tetragonal Au1 Hf1 Zr4 (P4/mmm) / DFT-PBEsol / volume 21.1 Å3/atom
trigonal Au2 Ga1 Pb1 Zn1 (P3m1) / PET-MAD-S 1.6 (machine-learned potential) (remark: doubtful: it relaxed to a cell whose proportions differ from the given one's by over 8%) / volume 21.9 Å3/atom
monoclinic Na2 Ni1 O4 Zn1 (P2/m), uniaxial strain ε = +1.2% along [100] / DFT-r2SCAN / volume 10.1 Å3/atom
monoclinic S5 Sn2 (C2/m) / DFT-PBEsol / volume 24.9 Å3/atom
Ag4LaY (F-43m) / DFT-r2SCAN / volume 22.3 Å3/atom
zinc-blende CdTe (F-43m) / PET-MAD-S 1.6 (machine-learned potential) / volume 35.2 Å3/atom [measured: volume = 34.01 Å³/atom (diffraction)]
rhombohedral As2 Y1 Zr1 (R-3m) / PET-OMAD-S (machine-learned potential) / volume 21.5 Å3/atom
BaPd2 (P6/mmm) / DFT-PBEsol / volume 24.9 Å3/atom
tetragonal Se2 Si1 (I-42d) / DFT-r2SCAN / volume 26.4 Å3/atom [measured: Se2 Si1 (Ibam): volume = 28.28 Å³/atom (diffraction)]
orthorhombic Au5 Ru1 (Cmmm) / PET-OMat-S (machine-learned potential) / volume 17.3 Å3/atom
chalcopyrite AgAlSe2 (I-42d) / r²SCANh+SOC / volume 24.5 Å3/atom [measured: volume = 23.83 Å³/atom (diffraction)]
tetragonal La1 Ni1 P2 Pd1 (I-4m2) / DFT (LDA) / volume 15.8 Å3/atom
BaFBr (P-6m2) / DFT (LDA) / volume 24.9 Å3/atom [measured: BaFBr (P4/nmm): volume = 25.20 Å³/atom (diffraction)]
YAu2 (I4/mmm) / DFT-r2SCAN / volume 20.9 Å3/atom
orthorhombic Bi1 Cd1 In1 Mg1 (Pmmm) / SevenNet-0 (machine-learned potential) / volume 26.8 Å3/atom
TaB2F8 (C2/m) / rVV10 / volume 13.9 Å3/atom